Computed values

Within Stillinger-Weber (force field), zinc-blende HgSe is found to have a volume of 28.1 Å³ per atom. When it is measured, the volume is 27.98 Å³/atom (diffraction).

the rhenium chromium molybdenum oxide Re$_2$CrMoO$_{12}$ (I4/mmm, No. 139) was studied in PBE, where its volume equals 13.2 Å³ per atom.

Within GFN1-xTB (tight binding), the gallium aluminum arsenide Ga$_2$AlAs$_3$ (Cc, No. 9) is found to have a volume of 23.2 Å³ per atom.

Within PBE, TaCu$_3$Se$_3$S (R3m, No. 160) is found to have a volume of 23.0 Å³ per atom.

Within PBEsol, the zirconium tantalum carbide ZrTa$_3$C$_4$ (Pm$\bar{3}$m, No. 221) is found to have a volume of 11.3 Å³ per atom.

the bismuth scandium nitride BiSc$_2$N$_3$ (Immm, No. 71) was studied in SevenNet-l3i5 (machine-learned potential), where its volume equals 13.2 Å³ per atom.

Within LDA, the lead tin oxide PbSn$_2$O$_3$ (P2$_1$/m, No. 11) is found to have a volume of 17.5 Å³ per atom.

Within PBEsol, KNaAlGaTe4 (I222) is found to have a volume of 29.5 Å³ per atom.

Within PBE, LiAg$_3$ intermetallic (Imm2, No. 44) is found to have a volume of 17.3 Å³ per atom.

ZnTe (F-43m) was studied in PBEsol, where its volume equals 28.0 Å³ per atom. Experimentally, it has a volume of 28.08 Å³/atom (diffraction).

InBi intermetallic (P4/nmm, No. 129) was studied in PBE, where its volume equals 31.0 Å³ per atom. Experiment gives InBi (P4/nmm) a volume of 29.88 Å³/atom (diffraction).

Within r2SCAN, the magnesium cadmium mercury selenide Mg$_2$Cd$_2$HgSe$_5$ (C2, No. 5) is found to have a volume of 27.9 Å³ per atom.

rock-salt LiCl (Fm$\bar{3}$m, No. 225) was studied in PET-OMat-S+D3(BJ) (machine-learned potential), where its volume equals 15.9 Å³ per atom. Experiment gives it a volume of 17.00 Å³/atom (diffraction).

the potassium rubidium hydride KRbH$_2$ (P4/mmm, No. 123) was studied in PBEsol, where its volume equals 24.1 Å³ per atom.

alpha-Sn (Fd-3m) was studied in PET-MAD-S 1.6 (machine-learned potential), where its volume equals 35.6 Å³ per atom. As measured, Sn (Fd-3m) has a volume of 34.19 Å³/atom (diffraction).

cubic perovskite cesium cadmium fluoride (Pm-3m, cubic) was studied in PW91, where its volume equals 18.7 Å³ per atom.

Within PBE, Ni$_3$Pd$_2$Pt$_2$IrSi$_4$ (Pm, No. 6) is found to have a volume of 13.4 Å³ per atom.

fluorite-type Al$_2$Pt (Fm$\bar{3}$m, No. 225) was studied in PBEsol, where its volume equals 17.1 Å³ per atom. Experiment gives it a volume of 17.20 Å³/atom (diffraction).

Within GFN1-xTB (tight binding), Si (Ia-3) is found to have a volume of 20.2 Å³ per atom. As measured, it has a volume of 18.26 Å³/atom (diffraction).

GaSn intermetallic (P6$_3$/mmc, No. 194) was studied in PBE, where its volume equals 24.9 Å³ per atom.

GaIn$_2$AsSb$_2$ (Imm2, No. 44) was studied in PET-OMAD-S+D3(BJ) (machine-learned potential), where its volume equals 29.2 Å³ per atom.

Within PET-MAD-S 1.6 (machine-learned potential), monoclinic Cd3SSeTe (Cm, #8) is found to have a volume of 29.6 Å³ per atom.

Cs3BiSbBr9 (P3m1) was studied in PBE, where its volume equals 41.5 Å³ per atom.

the aluminum gallium arsenide Al$_3$GaAs$_4$ (Cm, No. 8) was studied in MACE-MPA-0 (machine-learned potential), where its volume equals 23.6 Å³ per atom.

the indium telluride In$_2$Te$_3$ (R$\bar{3}$m, No. 166) was studied in PBE+D3(BJ), where its volume equals 29.7 Å³ per atom. When In2Te3 (F-43m) is measured, the volume is 35.18 Å³/atom (diffraction).

BiSbSeTe$_2$ (Pm, No. 6) was studied in LDA, where its volume equals 30.3 Å³ per atom.

TiNbO4 (P21/c) was studied in PBE, where its volume equals 11.4 Å³ per atom.

PdNiBi$_2$ intermetallic (P$\bar{3}$m1, No. 164) was studied in PBEsol, where its volume equals 20.9 Å³ per atom.

Within PBEsol, WC-type VN is found to have a volume of 8.4 Å³ per atom. When VN (Fm-3m) is measured, the volume is 8.82 Å³/atom (293 K, diffraction).

the magnesium titanium nitride MgTiN$_2$ (Pnma, No. 62) was studied in MACE-MPA-0+D3(BJ) (machine-learned potential), where its volume equals 11.2 Å³ per atom.

Within PET-MAD-S 1.6 (machine-learned potential), Mg$_4$GaBi intermetallic (R$\bar{3}$m, No. 166) is found to have a volume of 25.0 Å³ per atom.

Within PET-MAD-S 1.6 (machine-learned potential), the hafnium zirconium niobium nitride HfZrNbN$_3$ (Imm2, No. 44) is found to have a volume of 11.6 Å³ per atom.